According to r²SCAN+D3(BJ), Mo2ReSSe5 (No. 8) ((001)-plane biaxial strain: -2.4%) has a volume of 19.2 Å³/atom. At the HSE06 level, YNi3Au2 (No. 191) shows a volume of 16.0 Å³/atom. According to r²SCAN, Ni3InSn2 (No. 191) ((0001)-plane biaxial strain: +3%) has a volume of 17.7 Å³/atom. At the HISS level, In4GaPAs4 (No. 44) (uniaxially strained by -2.4% along [010]) shows a volume of 25.9 Å³/atom. At the optPBE-vdW level, Te4Sb3AsSe2 (No. 8) shows a volume of 31.5 Å³/atom. According to HSE06, tin dioxide (No. 9) has a volume of 23.4 Å³/atom. When SnO2 (P42/mnm) is measured, the volume is 11.92 Å³/atom (diffraction). At the SevenNet-l3i5+D3(BJ) (machine-learned potential) level, chalcopyrite zinc tin nitride (at a pressure of 5 GPa) shows a volume of 13.2 Å³/atom. At the r²SCAN level, Sc3Ru2Si (No. 123) shows a volume of 16.7 Å³/atom. According to vdW-DF3-opt1, InGa3PAs3 (No. 25) has a volume of 23.5 Å³/atom. According to AM05, Ca3Ag2Ge (P4/mmm) has a volume of 23.7 Å³/atom. At the HSE06 level, TaNbCo3Cu (No. 160) ((0001)-plane biaxial strain: -1.5%) shows a volume of 12.4 Å³/atom. At the MACE-MPA-0 (machine-learned potential) level, HfTaGaC (P-3m1) shows a volume of 15.5 Å³/atom. At the HISS+SOC level, SrCaPtAu (No. 216) shows a volume of 24.5 Å³/atom. At the r²SCAN+D3(BJ) level, Cu2CdHfSe2Te2 (No. 42) shows a volume of 26.6 Å³/atom. According to HSE06, InAlPSb (R3m) has a volume of 27.3 Å³/atom. According to GGA-PBEsol, HfAgZn2 (No. 225) has a volume of 16.0 Å³/atom. According to GGA-PBEsol, Tl2NaRhF6 (No. 225) has a volume of 15.1 Å³/atom. In experiments on it, the volume is 15.49 Å³/atom (diffraction). According to r²SCAN+SOC, In2GaTe2Se (No. 164) has a volume of 26.9 Å³/atom. According to rev-vdW-DF2, Sc2PSe (No. 123) has a volume of 19.2 Å³/atom. According to r²SCAN, CrPt2Pd (No. 123) has a volume of 14.7 Å³/atom. At the SevenNet-0 (machine-learned potential) level, calcium bismuthide (No. 164) shows a volume of 35.5 Å³/atom. According to GGA-PBEsol, CdAs2 (I4122) (-2.4% uniaxial strain along [110]) has a volume of 24.3 Å³/atom. According to GGA-PBEsol, Cs4Au2HCl (P2/m) has a volume of 40.8 Å³/atom. At the LDA level, MoPd3 (No. 166) shows a volume of 14.3 Å³/atom. According to PET-OMat-S (machine-learned potential), Pt2NiZn (Cmmm) has a volume of 13.9 Å³/atom. According to PET-MAD-S 1.6 (machine-learned potential), In3Ga2AsBi4 (No. 160) has a volume of 33.8 Å³/atom. According to GGA-PBEsol, A15 V3Sn ((001)-plane biaxial strain: +1%) has a volume of 14.8 Å³/atom. Experiment gives unstrained V3Sn (Pm-3n) a volume of 15.44 Å³/atom (diffraction). According to r²SCAN, Ga4BAs5 (R3m) (+1% uniaxial strain along [11-20]) has a volume of 21.1 Å³/atom. At the PET-OMAD-S (machine-learned potential) level, La2Pd2SnAs (No. 187) shows a volume of 23.4 Å³/atom. At the rVV10 level, MgSbO2F (No. 11) shows a volume of 13.9 Å³/atom. At the HISS level, SrSn3Te3Se (No. 38) shows a volume of 32.4 Å³/atom. At the r²SCAN+D3(BJ) level, Ti3SeO5 (No. 157) shows a volume of 14.8 Å³/atom.